- monoclinic Sr<sub>2</sub>La<sub>2</sub>FeTi<sub>3</sub>SiN<sub>7</sub> (space group P2<sub>1</sub>/m, no. 11): DFT-r2SCAN volume 15.2 Å³/atom
- orthorhombic Y<sub>4</sub>BiO<sub>4</sub>I (space group Cmmm, no. 65), (100) face: DFT-r2SCAN surface energy γ 0.70 J/m²
- hexagonal V<sub>2</sub>OS<sub>3</sub> (space group P-6m2, no. 187): r2SCAN+rVV10 ρ 3.87 g/cm³, formation energy ΔE<sub>cp</sub> relative to the most competing phases 235 meV/atom, cohesive energy 4.90 eV/atom, total DOS at the Fermi energy 0.16 per eV per atom
- tetragonal MgCo<sub>2</sub>O<sub>3</sub> (space group I4/mmm, no. 139): r2SCAN+U ρ 5.51 g/cm³, formation energy ΔE<sub>cp</sub> relative to the most competing phases 1 meV/atom
- W4O11I2 (space group C2/c): r2SCANh theoretical energy band gap 0.88 eV
- orthorhombic HfFeP (space group Pnma, no. 62), (013) face, nonmagnetic calculation: DFT-PBEsol WF 4.03 eV
- LiGdHfO4 (space group P4122): DFT-r2SCAN volume 14.4 Å³/atom
- PbCl2 (space group Fm-3m): DFT-HSE06 theoretical energy band gap 4.39 eV; vs measured: PbCl2 (Pnma): band gap = 4.86 eV (probably a direct gap, at an unstated temperature, from optical spectra, on microcrystals embedded in NaCl)
- tetragonal Ir<sub>2</sub>SiO<sub>7</sub> (space group I4<sub>1</sub>/a, no. 88): r2SCAN+rVV10 volume 13.4 Å³/atom
- Sc2BiS (space group R-3m): DFT-r2SCAN volume 21.9 Å³/atom
- triclinic Mg<sub>2</sub>HfGeO<sub>6</sub> (space group P-1, no. 2), nonmagnetic calculation: DFT-r2SCAN ρ 5.62 g/cm³, cohesive energy 5.93 eV/atom
- tetragonal Cu<sub>7</sub>Co<sub>17</sub>O<sub>32</sub> (space group P-4m2, no. 115): r2SCAN+U enthalpy of formation -1.13 eV/atom
- triclinic La<sub>2</sub>CoSb<sub>3</sub> (space group P-1, no. 2): r2SCAN+rVV10 net magnetization 0.00 Bohr magnetons per atom
- monoclinic CuGaAlPN<sub>4</sub> (space group Pc, no. 7): DFT-r2SCAN G 112 GPa, elastic modulus (E) 285 GPa
- triclinic Cu<sub>2</sub>RuO<sub>3</sub> (space group P1, no. 1): DFT-r2SCAN ρ 6.58 g/cm³, formation energy ΔE<sub>cp</sub> relative to the most competing phases 68 meV/atom, cohesive energy 4.55 eV/atom, total DOS at the Fermi energy 0.24 per eV per atom
- monoclinic Cd<sub>3</sub>InCr<sub>8</sub>AsSe<sub>3</sub>S<sub>12</sub> (space group Pm, no. 6): DFT-HSE06 theoretical energy band gap 1.27 eV
- hexagonal LuRu<sub>3</sub>B<sub>2</sub> (space group P6/mmm, no. 191), (10-10) face: DFT-r2SCAN surface energy γ 2.33 J/m²
- hexagonal NbP (space group P-6m2, no. 187), nonmagnetic calculation: r2SCAN+rVV10 enthalpy of formation -1.11 eV/atom
- cubic La<sub>2</sub>Tc<sub>3</sub>O<sub>9</sub> (space group I23, no. 197), transition: Néel: HSE06 fit to orders Curie–Weiss temperature Θ<sub>CW</sub> from a spin-model fit to HSE06 energies of magnetic orders -953 K
- cubic Cs<sub>2</sub>RbScF<sub>6</sub> (space group Fm-3m, no. 225): DFT-r2SCAN volume 20.6 Å³/atom
- trigonal MgTiWO<sub>6</sub> (space group P3, no. 143): DFT-r2SCAN G 109 GPa, elastic modulus (E) 266 GPa
- BaScAlTe4 (space group I-4): r2SCAN+rVV10 ρ 4.68 g/cm³, formation energy ΔE<sub>cp</sub> relative to the most competing phases 153 meV/atom, cohesive energy 4.10 eV/atom
- monoclinic AlVO(BO<sub>3</sub>) (space group P2<sub>1</sub>/c, no. 14): r2SCAN+U largest atomic magnetic moment 2.16 Bohr magnetons, volume magnetization μ<sub>0M</sub> 0.00 T, energy by which FM order is favored over the best competing order -101 meV per magnetic atom
- rhombohedral Ge<sub>3</sub>Sb<sub>4</sub> (space group R-3m, no. 166): r2SCAN+rVV10 enthalpy of formation 0.04 eV/atom